First-principles data

HSE06 hybrid DFT predicts that Nb substituting for Ta in ScGe2TaO8 [I-4] (1 in 4) has a lattice constant a of 4.787 Å, a lattice constant c of 10.41 Å, a mean distance from the doped site to its 8 nearest neighbours of 2.110 Å and a change in volume per atom of 0.002 %.

r2SCAN meta-GGA gives HfNb5C4 [C2/m] a lattice constant a of 13.79 Å, a lattice constant b of 3.157 Å, a lattice constant c of 6.335 Å, a density of 8.586 g/cm³, a mean distance to the nearest neighbour of 2.197 Å and a β of the conventional cell of 104.3 °.

r2SCAN meta-GGA gives Sc4CSb2 [I4/mmm] a lattice constant a of 4.450 Å and a lattice constant c of 14.80 Å.

r2SCAN meta-GGA predicts that a silver-for-lithium substitution (site 2 of 2) in hexagonal dilithium peroxide (1 out of 16) has a lattice constant a of 3.237 Å, a lattice constant c of 7.611 Å, a mean distance from the doped site to its 6 nearest neighbours of 2.245 Å and a change in volume per atom of 8.427 %.

r2SCAN meta-GGA gives a lead-for-bismuth substitution in Laves phase RbBi2 (1 out of 16) a lattice constant a of 9.615 Å and a mean distance from the doped site to its 6 nearest neighbours of 3.384 Å.

r2SCAN meta-GGA predicts that ordered Cd0.25Zn0.75O [I-42m] has a lattice constant a of 4.700 Å, a lattice constant c of 9.256 Å, a density of 6.052 g/cm³, a mean distance to the nearest neighbour of 1.999 Å and a shortest distance between two atoms of 1.969 Å.

r2SCAN meta-GGA gives an iron-for-copper substitution in CuBS2 [I-42d] (1 out of 8) a lattice constant a of 4.988 Å, a lattice constant c of 9.049 Å, a mean distance from the doped site to its 4 nearest neighbours of 2.263 Å and a change in volume per atom of 0.192 %.

r2SCAN meta-GGA gives Nb2RuB2 [P4/mnc] a lattice constant a of 5.900 Å and a lattice constant c of 6.809 Å.

r2SCAN meta-GGA predicts that a titanium-for-vanadium substitution in VInF3 [Pm-3m] (1 out of 6) has a lattice constant a of 4.185 Å, a mean distance from the doped site to its 6 nearest neighbours of 2.110 Å and a change in volume per atom of 0.696 %.

r2SCAN meta-GGA gives Ni2AuSn4 [R-3m] a lattice constant a of 4.239 Å and a lattice constant c of 26.59 Å. Measurements on it find a = 4.226 Å (diffraction).

r2SCAN meta-GGA predicts that a carbon-for-nitrogen substitution (site 7 of 7) in Ga4Al3N7 [R3m] (4.76% C substitution) has a lattice constant a of 3.145 Å, a lattice constant c of 54.20 Å, a mean distance from the doped site to its 4 nearest neighbours of 1.952 Å and a change in volume per atom of 0.525 %.

DFT (PBEsol) predicts that U3Al2Si3 [I4cm] has a lattice constant a of 7.348 Å and a lattice constant c of 10.90 Å.

r2SCAN meta-GGA gives MoNi5 [F-43m] a lattice constant a of 6.470 Å.

r2SCAN meta-GGA predicts that a lithium-for-gallium substitution (3-fold site) in iron trigallide [P42/mnm] (1 out of 24) (remark: doubtful) has a lattice constant a of 6.174 Å, a lattice constant c of 6.580 Å, a mean distance from the doped site to its 3 nearest neighbours of 2.533 Å and a change in volume per atom of 0.916 %.

r2SCAN meta-GGA predicts that dimolybdenum trioxide [R-3c] has a lattice constant a of 4.647 Å, a lattice constant c of 16.78 Å, a density of 7.616 g/cm³, a mean distance to the nearest neighbour of 2.049 Å and a shortest distance between two atoms of 2.049 Å.

r2SCAN meta-GGA predicts that a tin-for-indium substitution (next to 1 As and 3 Sb) in InAlAsSb [P3m1] (1 out of 8) has a lattice constant a of 4.336 Å, a lattice constant c of 14.26 Å, a mean distance from the doped site to its 4 nearest neighbours of 2.774 Å and a change in volume per atom of 0.737 %.

r2SCAN meta-GGA predicts that Ti substituting for Y (site 2 of 2) in YSi3 [I4/mmm] (25% Ti) has a lattice constant a of 7.175 Å, a lattice constant c of 10.52 Å, a mean distance from the doped site to its 12 nearest neighbours of 2.947 Å and a change in volume per atom of -4.186 %.

r2SCAN meta-GGA predicts that NbNO [I41md] has a lattice constant a of 3.916 Å, a lattice constant c of 10.30 Å, a density of 5.170 g/cm³, a mean distance to the nearest neighbour of 1.937 Å and a mean distance from Nb to its 5 nearest neighbours of 1.996 Å.

r2SCAN meta-GGA gives a potassium-for-titanium substitution in Ti3Sn [Pm-3m] (1 out of 24) a lattice constant a of 4.190 Å, a mean distance from the doped site to its 12 nearest neighbours of 3.086 Å and a change in volume per atom of 2.570 %.

r2SCAN meta-GGA gives a ruthenium-for-silicon substitution in tetragonal silicon(IV) sulfide [I-42d] (1 out of 8) a lattice constant a of 5.547 Å, a lattice constant c of 8.789 Å, a mean distance from the doped site to its 4 nearest neighbours of 2.213 Å and a change in volume per atom of 1.207 %.

r2SCAN meta-GGA gives a cadmium-for-aluminum substitution (site 2 of 4) in GaAl4BP6 [P1] (1 out of 8) a lattice constant a of 3.699 Å, a lattice constant b of 6.224 Å, a lattice constant c of 10.14 Å, a mean distance from the doped site to its 4 nearest neighbours of 2.528 Å and a change in volume per atom of 1.342 %.

r2SCAN meta-GGA predicts that Mg substituting for Sr in cubic perovskite SrFeO3 [Pm-3m] (1 in 7) has a lattice constant a of 3.820 Å and a change in volume per atom of -0.620 %.

r2SCAN meta-GGA predicts that Mg2Ir3Zn6 [C2/m] has a lattice constant a of 8.869 Å, a lattice constant b of 3.710 Å and a lattice constant c of 9.742 Å.

DFT (PBEsol) predicts that a germanium-for-aluminum substitution (12-fold site) in Mn2CoAl3 [P4/mmm] (1 out of 12) has a lattice constant a of 2.756 Å, a lattice constant c of 9.634 Å, a mean distance from the doped site to its 12 nearest neighbours of 2.622 Å and a change in volume per atom of -0.354 %.